Calculated properties

r2SCAN gives hexagonal Ca3FeN3 [P63/m] a net magnetic moment μ of 0.00 μ_B/atom.

HSE06 predicts that trigonal Pb4CuSe4Br [P3m1] has a formation energy of -0.58 eV/atom.

r2SCAN+U predicts that hexagonal KScMo3O8 [P63mc] has a shear modulus of elasticity of 33 GPa and a modulus of elasticity of 83 GPa.

r2SCAN+rVV10 predicts that tetragonal AgIn2SbTe2 [I-4m2] has a net magnetic moment μ of 0.00 μ_B/atom.

r2SCAN gives rock-salt ScP a shear modulus of elasticity of 70 GPa and a modulus of elasticity of 171 GPa.

r2SCAN predicts that PbRe4O12 [Im-3m] has a shear modulus of elasticity of 123 GPa and a modulus of elasticity of 318 GPa.

r2SCAN+rVV10 predicts that hexagonal Cu3P [P63cm] has a mean atomic volume of 12.1 A^3/atom. In experiments on it, the volume is 12.48 Å³/atom (diffraction).

r2SCAN gives the (01-11) surface of trigonal AgScSe2 [P3m1] a specific surface energy of 0.37 J m-2.